SnGe7 (No. 215)
functional: DFT (PBE)
remark: without LO-TO splitting
highest zone-center phonon frequency: 254 cm⁻¹
observed: Ge0.875Sn0.125 (alloy, diamond cubic, biaxially strained, Fd-3m): highest zone-centre phonon = 295 cm⁻¹ (film, 125 K, Raman spectroscopy)

Ge7C (No. 38)
functional: r²SCAN+SOC
remark: doubtful: it includes the strain energy of another functional's geometry
formation energy: 0.33 eV per atom

fluorite-type Al2Cu (Fm-3m)
functional: DFT (PBEsol)
lattice constant a: 5.739 Å
density: 4.130 g/cm³
mean distance to the nearest neighbour: 2.485 Å
observed: Al2Cu (I4/mcm): density = 4.35 g/cm³

diamond-cubic Ge (No. 227)
functional: r2SCAN meta-GGA
bulk modulus: 73 GPa
observed: bulk modulus = 77 GPa (experimental reference value)

C54-TiSi2, under biaxial strain of +2.4% in the (001) plane
functional: DFT (PBE)
lattice constant a: 4.919 Å
lattice constant b: 8.463 Å
lattice constant c: 8.505 Å
density: 3.904 g/cm³
mean distance to the nearest neighbour: 2.550 Å
shortest distance from Ti to its first shell of neighbours: 2.562 Å
observed: TiSi2 (Fddd): a = 4.8, b = 8.27, c = 8.55 Å (quoted from Rosenkranz and Frommeyer, on the paper's own axes); unstrained TiSi2 (Fddd): density = 4.043 g/cm³

Cd4BeZnSe2Te4 (P3m1)
functional: DFT (PBE)
calculated band gap: 0.52 eV

Zn2Cd5SSe6 (No. 160), under biaxial strain of +3% in the (10-10) plane
functional: DFT (PBEsol)
mean electron effective mass: 0.06 electron masses

ZnMgTe2 (No. 123)
functional: DFT (PBE)
density of states within about 0.2 eV of the Fermi level: 0.361 states/eV per atom
mean Fermi velocity: 3.875 10⁵ m/s
shear modulus (Hill average): 21.11 GPa
Young's modulus (Hill average): 55.36 GPa
elastic constant C11: 75.41 GPa
elastic constant C12: 40.78 GPa

erlichmanite (OsS2)
functional: PET-OMat-S (machine-learned potential)
lowest optical phonon at the zone centre (negative if imaginary): 114.3 cm⁻¹

WO3 (P4/nmm)
functional: DFT (PBEsol)
volume: 13.9 Å³ per atom
observed: volume = 13.83 Å³/atom (diffraction)

Hf3Ti3C4Si2 (No. 156)
functional: SevenNet-l3i5 (machine-learned potential)
elastic constant C44: 118.5 GPa
Poisson's ratio (Hill average): 0.256
longitudinal speed of sound in a polycrystal: 6.232 km/s
transverse speed of sound in a polycrystal: 3.571 km/s
elastic Debye temperature: 496.7 K

Ni4Pd4CoFe3 (No. 25), under biaxial strain of +1.6% in the (001) plane
functional: r2SCAN meta-GGA
volume: 12.7 Å³ per atom

Sr2TiSnO6 (P4mm), +0.75% biaxial strain in the (001) plane
functional: DFT-LDA
remark: doubtful
mean electron effective mass: 2.90 electron masses

2H-AlP
functional: RPBE+D3
elastic constant C33: 181.0 GPa
elastic constant C44: 37.11 GPa

In2PO5 (P-1), -0.5% biaxial strain in the (001) plane
functional: DFT (PBEsol)
mean electron effective mass: 0.61 electron masses

RhNiCl6 (No. 5)
functional: DFT-LDA
volume: 19.7 Å³ per atom

TlI (No. 216)
functional: rev-vdW-DF2
calculated smallest direct gap: 2.599 eV
observed: TlI (Cmcm): band gap = 2.79 eV

AgLaSeTe (No. 14)
functional: PBEsol+D3(BJ)
volume: 24.8 Å³ per atom

AlGaN2 (No. 26)
functional: DFT (PBE)
volume: 11.2 Å³ per atom

SnSi4C5 (No. 160), uniaxial [0001] strain of +1.6%, laterally clamped
functional: DFT (PBE)
mean distance to the nearest neighbour: 1.930 Å
shortest distance from Si to its first shell of neighbours: 1.876 Å
longest distance from Si to its first shell of neighbours: 1.950 Å

SiGe (No. 156), under an applied pressure of 4 GPa
functional: HSE06 hybrid DFT
calculated smallest direct gap: 1.135 eV

TiMo4N5 (No. 166)
functional: SevenNet-l3i5 (machine-learned potential)
formation energy: -0.45 eV per atom

Mg6CdFeO8 (P4/mmm), +1% biaxial strain in the (001) plane
functional: DFT (PBE)
largest spin moment on one atom: 3.552 μB
energy relative to the unstrained cell: 0.936 meV/atom
mean in-plane stress, positive in tension: 2.011 GPa

Cd3SeTe2 (No. 44), fixed Hg3SeTe2 cell
functional: DFT (PBE)
shear modulus (Hill average): 13.95 GPa
Young's modulus (Hill average): 36.86 GPa
Poisson's ratio (Hill average): 0.321
longitudinal speed of sound in a polycrystal: 3.146 km/s
transverse speed of sound in a polycrystal: 1.616 km/s